{"compound": "3C-CSi", "space_group": "F-43m", "system": "at 10 GPa", "method": "CHGNet 0.3.0 (machine-learned potential)", "volume per atom [Å³ per atom]": 10.0, "expt.": "CSi (F-43m) at ambient pressure: volume 10.35 Å³/atom (diffraction)"}
{"compound": "rock-salt NZr", "space_group": "Fm-3m", "system": "-0.8% uniaxial strain along [001]", "method": "SevenNet-l3i5 (machine-learned potential)", "volume per atom [Å³ per atom]": 12.2, "expt.": "unstrained NZr (Fm-3m): volume 11.99 Å³/atom (diffraction)"}
{"compound": "Li2O7W2", "space_group": "P-1", "system": "+2% biaxial strain in the (001) plane", "method": "DFT-r2SCAN", "volume per atom [Å³ per atom]": 12.6, "expt.": "unstrained Li2O7W2 (P-1): volume 12.26 Å³/atom (diffraction)"}
{"compound": "AsB2N", "space_group": "P3m1", "method": "PET-OMat-S (machine-learned potential)", "volume per atom [Å³ per atom]": 9.9}
{"compound": "Al4CoPt3", "space_group": "R3", "method": "DFT-PBEsol", "volume per atom [Å³ per atom]": 13.8}
{"compound": "AsCs3I9Sb", "space_group": "P3m1", "method": "DFT-PBE", "volume per atom [Å³ per atom]": 47.4}
{"compound": "Ga4S2SeTe", "space_group": "P3m1", "method": "optB88-vdW", "volume per atom [Å³ per atom]": 25.7}
{"compound": "BaSe6SrTi2", "space_group": "P4/mmm", "system": "at 4 GPa", "method": "DFT-PBE", "volume per atom [Å³ per atom]": 24.3}
{"compound": "RuS4Ti", "space_group": "Cmmm", "system": "at 5 GPa", "method": "PET-OMat-S (machine-learned potential)", "volume per atom [Å³ per atom]": 17.9}
{"compound": "AsSb6SiZr10", "space_group": "P-31m", "system": "+1% uniaxial strain along [0001]", "method": "DFT (LDA)", "volume per atom [Å³ per atom]": 20.3}
{"compound": "PbSn9", "space_group": "C2", "system": "at 4 GPa", "method": "PET-OMat-S (machine-learned potential)", "volume per atom [Å³ per atom]": 26.8}
{"compound": "tetragonal O3W", "space_group": "P4/ncc", "method": "PET-MAD-S 1.6 (machine-learned potential)", "volume per atom [Å³ per atom]": 13.6, "expt.": "volume 13.74 Å³/atom (diffraction)"}
{"compound": "LiAuSb", "space_group": "P4222", "method": "DFT-PBEsol", "volume per atom [Å³ per atom]": 22.0}
{"compound": "GaN3Sc2", "space_group": "P-3m1", "method": "DFT-PBEsol", "volume per atom [Å³ per atom]": 10.6}
{"compound": "BiSbW", "space_group": "Pmn21", "method": "PET-OMAD-S (machine-learned potential)", "remark": "doubtful: it relaxed to a cell whose proportions differ from the given one's by over 8%", "volume per atom [Å³ per atom]": 23.8}
{"compound": "GeIr4Si3", "space_group": "Pm", "method": "DFT-PBE", "volume per atom [Å³ per atom]": 14.9}
{"compound": "Al2CuMo2", "space_group": "I4mm", "method": "DFT-r2SCAN", "volume per atom [Å³ per atom]": 14.4}
{"compound": "Ge4SSe2Te", "space_group": "Pm", "system": "-2% biaxial strain in the (001) plane", "method": "rev-vdW-DF2", "volume per atom [Å³ per atom]": 23.5}
{"compound": "GaAlNSb", "space_group": "Pmm2", "method": "PET-MAD-S 1.6 (machine-learned potential)", "volume per atom [Å³ per atom]": 18.2}
{"compound": "Al2Ga2N5Sc", "space_group": "R3m", "method": "SevenNet-l3i5 (machine-learned potential)", "volume per atom [Å³ per atom]": 11.9}
{"compound": "GaInS6Sc2", "space_group": "Cm", "system": "-1% biaxial strain in the (001) plane", "method": "DFT-PBEsol", "volume per atom [Å³ per atom]": 20.8}
{"compound": "Hg2S4SeZn3", "space_group": "R3m", "method": "PET-MAD-S 1.6 (machine-learned potential)", "volume per atom [Å³ per atom]": 22.6}
{"compound": "GeMoCSn", "space_group": "R3m", "method": "rev-vdW-DF2", "volume per atom [Å³ per atom]": 18.2}
{"compound": "HgMgSeTe", "space_group": "Pmm2", "method": "DFT (LDA)", "volume per atom [Å³ per atom]": 30.1}
{"compound": "half-Heusler PtSnTi", "system": "+3% biaxial strain in the (001) plane", "method": "DFT-r2SCAN", "volume per atom [Å³ per atom]": 20.3, "expt.": "unstrained PtSnTi (F-43m): volume 19.48 Å³/atom (diffraction)"}
{"compound": "HfTaSi2", "space_group": "Pmmn", "method": "MACE-MPA-0 (machine-learned potential)", "volume per atom [Å³ per atom]": 16.6}
{"compound": "Cu2NiSn", "space_group": "Cmcm", "system": "-0.5% biaxial strain in the (001) plane", "method": "DFT-PBE", "volume per atom [Å³ per atom]": 13.9, "expt.": "unstrained Cu2NiSn (Fm-3m): volume 13.26 Å³/atom (diffraction)"}
{"compound": "zinc-blende AlN", "method": "PW91", "volume per atom [Å³ per atom]": 10.6, "expt.": "AlN (P63mc): volume 10.43 Å³/atom (diffraction)"}
{"compound": "orthorhombic BaO3Pb", "system": "-1.5% uniaxial strain along [100]", "method": "DFT-r2SCAN", "volume per atom [Å³ per atom]": 15.7, "expt.": "unstrained BaO3Pb (Imma): volume 15.44 Å³/atom (diffraction)"}
{"compound": "FeMn2Ni", "space_group": "P4mm", "system": "+3% uniaxial strain along [100]", "method": "DFT-PBEsol", "remark": "doubtful", "volume per atom [Å³ per atom]": 10.7}
{"compound": "CN2Nb2Ta", "space_group": "C2/m", "method": "DFT-PBEsol", "volume per atom [Å³ per atom]": 10.8}
{"compound": "α-PbO2-type O2Sn", "method": "DFT-PBE", "volume per atom [Å³ per atom]": 12.4, "expt.": "O2Sn (P42/mnm): volume 11.91 Å³/atom (diffraction)"}